Calculated properties

1. Al2S3 in #9: PBEsol V/N 21.2 Å³/atom
2. wurtzite CdTe: PBEsol V/N 34.2 Å³/atom; vs expt.: CdTe (F-43m): volume = 34.01 Å³/atom (diffraction)
3. rutile GeO2 in P42/mnm, started as Pnnm: MACE-MPA-0 (machine-learned potential) V/N 9.7 Å³/atom; vs expt.: volume = 9.21 Å³/atom (diffraction)
4. Mg2TiSiO6 in #146, +0.8% biaxial strain in the (10-10) plane: PBE computed E_g (direct) 3.381 eV
5. In4AlN3P2 in #160: revPBE V/N 19.2 Å³/atom
6. FeCoZnSi in #216, at 3 GPa: SCAN V/N 11.5 Å³/atom
7. NbW2 in #69, +0.8% biaxial strain in the (001) plane: PBE electronic DOS in a window of about ±0.2 eV centered on the Fermi energy 0.464 states/eV per atom, average electron speed at the Fermi level 7.680 10⁵ m/s, strain-induced change in total energy 2.555 meV/atom, avg. in-plane stress (+ = tension) 3.062 GPa
8. SiO2 in I-4m2: PBEsol formation energy -2.86 eV/atom; vs expt.: SiO2 (low quartz (α), P3121): formation enthalpy = -910.7 kJ/mol (298 K)